DFT-PBE run on cassiterite (SnO₂), +3% biaxial strain in the (001) plane (remark: without LO-TO splitting) finished: highest-frequency Γ mode without LO–TO splitting = 663 cm^-1 [measured: unstrained SnO2 (rutile, P42/mnm): highest zone-centre phonon = 779.2 cm⁻¹ (powder, Raman)]
PET-OMat-S (machine-learned potential) run on hafnium titanium boride (Hf₄TiB₅) (space group #71) finished: E_f = -0.39 eV/atom
DFT-PBE run on Zr3Si5C8 (space group P3m1), +1% uniaxial strain along [0001] finished: electron band mass = 0.85 m_e
DFT-PBEsol run on magnesium cadmium zinc oxide (Mg₂CdZnO₄) (space group #123) finished: volume = 10.7 Å3/atom